Simulation summary

CeNbO4 (C2/c) by PBEsol → a 7.034 Å, lattice parameter b 11.19 Å, c 5.111 Å; vs experimental value: a = 7.261, b = 11.403, c = 5.162 Å (single crystal, 100 K, single-crystal X-ray diffraction, on the paper's own axes)
Ba-Au-Ga compound BaAu3Ga2 (P6/mmm, No. 191), platinum atom occupying a gold lattice site (Pt_Au), 1 in 18 by r²SCAN → a 6.160 Å, c 3.952 Å, ⟨dNN⟩ (dopant site, 4-fold coordination) 2.566 Å, relative variation of the volume per atom -0.759 %
L12 MnNi3, palladium atom occupying a nickel lattice site (Pd_Ni), 1 in 24 by PBEsol → a 3.522 Å, ⟨dNN⟩ (dopant site, 12-fold coordination) 2.535 Å, relative variation of the volume per atom 1.542 %
MgZn5S3Se3 (Pm), P substituting for S (site 1 of 3), 1 in 6 by r²SCAN → a 6.753 Å, lattice parameter b 3.946 Å, c 9.768 Å, ⟨dNN⟩ (dopant site, 4-fold coordination) 2.369 Å, relative variation of the volume per atom 0.270 %
Cu2GeS3 (Cm, No. 8) by r²SCAN → a 6.472 Å, lattice parameter b 11.11 Å, c 3.748 Å
Ir-Rh compound Ir5Rh (Amm2, No. 38) by r²SCAN → a 4.410 Å, lattice parameter b 2.726 Å, c 14.15 Å
AgCuPS4 (I-4) by r²SCAN → a 5.929 Å, c 8.613 Å
Ni-Au compound NiAu3 (I4/mmm, No. 139), palladium atom occupying a gold lattice site (Pd_Au) (site 3 of 3), 8.33% Pd by r²SCAN (remark: doubtful: the cells may be in different spin or electronic states, so their differences needn't come from the stated change) → a 3.979 Å, c 15.87 Å, ⟨dNN⟩ (dopant site, 12-fold coordination) 2.798 Å, relative variation of the volume per atom -0.556 %
HfFeB4 (hafnium iron boride) (Cmmm, No. 65), nitrogen atom occupying a boron lattice site (N_B) (site 2 of 3), 1 in 16 by r²SCAN → a 6.995 Å, lattice parameter b 8.925 Å, c 3.295 Å, ⟨dNN⟩ (dopant site, 3-fold coordination) 1.535 Å, relative variation of the volume per atom 0.223 %
Sc-Ni-Zn compound Sc3NiZn2 (C2/m, No. 12), iron atom occupying a nickel lattice site (Fe_Ni), 1 in 4 by r²SCAN → a 4.642 Å, lattice parameter b 13.77 Å, c 3.267 Å, ⟨dNN⟩ (dopant site, 8-fold coordination) 2.743 Å, relative variation of the volume per atom -0.296 %
CsPbInCl6 (cesium lead indium chloride) (P312, No. 149), gold atom occupying a lead lattice site (Au_Pb), 1 in 6 by PBEsol → a 7.046 Å, c 7.437 Å, ⟨dNN⟩ (dopant site, 6-fold coordination) 2.673 Å, relative variation of the volume per atom -1.966 %
ordered Mg0.25Cd0.5Zn0.25Te (R3m, No. 160), antimony atom occupying a tellurium lattice site (Sb_Te) (next to 1 Cd and 3 Zn), 1 in 16 by r²SCAN → a 4.520 Å, c 44.90 Å, ⟨dNN⟩ (dopant site, 4-fold coordination) 2.683 Å, relative variation of the volume per atom -0.223 %
ordered Cd0.5Hg0.5S0.75Te0.25 (Pm, No. 6) by r²SCAN → a 7.020 Å, lattice parameter b 4.294 Å, c 7.436 Å
Fe-Cu-Al compound FeCu2Al4 (I4/mmm, No. 139), cobalt atom occupying a copper lattice site (Co_Cu), 25% Co by r²SCAN → a 4.072 Å, c 11.66 Å, ⟨dNN⟩ (dopant site, 13-fold coordination) 2.658 Å, relative variation of the volume per atom 0.759 %
InAl3As2Sb2 (Cm), Hg substituting for In, 1 in 4 by r²SCAN → a 15.62 Å, lattice parameter b 4.262 Å, c 7.339 Å, ⟨dNN⟩ (dopant site, 4-fold coordination) 2.694 Å, relative variation of the volume per atom -0.287 %
In2Al2N3P (Pm, No. 6) by r²SCAN → a 5.810 Å, lattice parameter b 3.444 Å, c 6.009 Å
Fe3Pt2Ni3 (P4mm), Ru substituting for Fe (next to 6 Fe, 2 Ni and 4 Pt), 1 in 12 by PBEsol → a 3.629 Å, c 7.360 Å, ⟨dNN⟩ (dopant site, 12-fold coordination) 2.606 Å, relative variation of the volume per atom 0.500 %
Fe-Al compound Fe5Al8 (I-43m, No. 217), indium atom occupying an aluminum lattice site (In_Al) (11-fold site), 1 in 16 by r²SCAN → a 8.839 Å, ⟨dNN⟩ (dopant site, 11-fold coordination) 2.738 Å, relative variation of the volume per atom 2.223 %
LaCoGe3 (lanthanum cobalt germanide) (I4mm, No. 107), indium atom occupying a germanium lattice site (In_Ge) (5-fold site), 1 in 15 by r²SCAN → a 4.369 Å, c 9.898 Å, mean nearest-neighbor distance dNN of the dopant site 2.490 Å, relative variation of the volume per atom 1.730 %
Sr3SSe2 (Immm) by HSE06 → a 4.375 Å, lattice parameter b 6.200 Å, c 13.14 Å, mass per unit volume 4.219 g/cm³, mean distance to the closest neighbouring atom 3.072 Å, separation of the closest pair of atoms 3.044 Å
Hf6Ir5Rh (P-1) by r²SCAN → a 4.368 Å, lattice parameter b 6.476 Å, c 8.030 Å
CdSnPAs (I212121, No. 24), selenium atom occupying an arsenic lattice site (Se_As), 1 in 8 by r²SCAN → a 5.991 Å, lattice parameter b 6.083 Å, c 11.92 Å, ⟨dNN⟩ (dopant site, 4-fold coordination) 2.730 Å, relative variation of the volume per atom 0.966 %
ordered Sr0.75Ca0.25O (Cmmm, No. 65) by HSE06 → a 7.174 Å, lattice parameter b 10.14 Å, c 3.585 Å
Rb2Pt3Se4 (rubidium platinum selenide) (Fmmm, No. 69) by r²SCAN → a 6.598 Å, lattice parameter b 11.36 Å, c 13.39 Å
stannite Cu2HgSnTe4, chromium atom occupying a tin lattice site (Cr_Sn), 1 in 4 by r²SCAN → a 6.232 Å, c 12.26 Å, ⟨dNN⟩ (dopant site, 4-fold coordination) 2.638 Å, relative variation of the volume per atom -1.750 %
K2NiF4-type Ca2SiO4 (I4/mmm), Hf substituting for Ca, 1 in 10 by HSE06 → a 3.568 Å, c 11.63 Å, ⟨dNN⟩ (dopant site, 9-fold coordination) 2.497 Å, relative variation of the volume per atom 0.173 %
PtSSe (C2/m, No. 12) by HSE06+D3 → a 21.74 Å, lattice parameter b 3.620 Å, c 6.264 Å, mass per unit volume 8.598 g/cm³, mean distance to the closest neighbouring atom 2.409 Å, angle between the a and c axes of the conventional cell 106.3 °
1T-NbS2 (P-3m1), Li substituting for Nb, 1 in 9 by r2SCAN+D3(BJ) → a 3.417 Å, c 5.801 Å, ⟨dNN⟩ (dopant site, 6-fold coordination) 2.518 Å, relative variation of the volume per atom 1.518 %
Ba2LaRuO6 (barium lanthanum ruthenium oxide) (R-3, No. 148), tungsten atom occupying a ruthenium lattice site (W_Ru), 1 in 4 by r²SCAN (remark: not the ground state) → a 6.089 Å, c 14.72 Å, ⟨dNN⟩ (dopant site, 6-fold coordination) 1.928 Å, relative variation of the volume per atom 0.409 %
La6RhTe2 (lanthanum rhodium telluride) (P-62m, No. 189), bromine atom occupying a tellurium lattice site (Br_Te), 16.7% Br by r²SCAN → a 8.870 Å, c 4.041 Å, ⟨dNN⟩ (dopant site, 9-fold coordination) 3.382 Å, relative variation of the volume per atom -0.842 %
α-SnSe (Pnma, No. 62) by r2SCAN+rVV10 → a 11.59 Å, lattice parameter b 4.126 Å, c 4.566 Å; vs experimental value: a = 11.516, b = 4.151, c = 4.446 Å (295 K, powder XRD, on the paper's own axes)
W2S3Se (P3m1), Ta substituting for W (next to 3 S and 3 Se), 12.5% Ta by r2SCAN+D3(BJ) → a 3.225 Å, c 12.44 Å, ⟨dNN⟩ (dopant site, 6-fold coordination) 2.487 Å, relative variation of the volume per atom 0.575 %